First-principles data

[r²SCAN] B2 CoGa, under biaxial strain of -1.5% in the (111) plane: mean atomic volume = 11.3 Å³ per atom; vs measured: unstrained CoGa (Pm-3m): volume 11.92 Å³/atom (diffraction)
[GGA-PBEsol] AsAu3S4 [I-42m]: mean atomic volume = 21.7 Å³ per atom
[PET-OMat-S (machine-learned potential)] As2CaPd2Y [P-3m1]: mean atomic volume = 21.3 Å³ per atom
[GGA-PBEsol] NiO6SSr [P312], under biaxial strain of +0.5% in the (0001) plane: mean atomic volume = 11.5 Å³ per atom
[rev-vdW-DF2] 3R-S2W: mean atomic volume = 18.0 Å³ per atom; vs measured: volume 17.74 Å³/atom (diffraction)
[PET-MAD-S 1.6 (machine-learned potential)] Li2O8Ti3Zn [P213]: mean atomic volume = 10.4 Å³ per atom
[GGA-PBEsol] NaCP [Cm], at 0.5 GPa: mean atomic volume = 20.0 Å³ per atom
[r²SCAN] CrB3 [R-3m]: mean atomic volume = 7.4 Å³ per atom
[PET-MAD-S 1.6 (machine-learned potential)] H4Mg2Pd [I4/mmm]: mean atomic volume = 9.0 Å³ per atom
[GGA-PBEsol] BaLa2O4 [Fd-3m]: mean atomic volume = 20.1 Å³ per atom
[GGA-PBEsol] Cs2FN2 [C2/m]: mean atomic volume = 25.0 Å³ per atom
[r²SCAN] niggliite (PtSn): mean atomic volume = 20.4 Å³ per atom; vs measured: volume 19.81 Å³/atom (diffraction)
[N12] Ca4HgPb2 [R-3m]: mean atomic volume = 31.7 Å³ per atom
[rigid-ion Morse (force field)] ordered Ge0.5Si0.5O2 [Fdd2], +1.5% axial strain in the [001] direction: mean atomic volume = 15.4 Å³ per atom
[GFN1-xTB (tight binding)] Ti3C2N [Immm], at 9 GPa: mean atomic volume = 9.3 Å³ per atom
[r²SCAN] Zr4HgC2Bi [P-6m2]: mean atomic volume = 18.4 Å³ per atom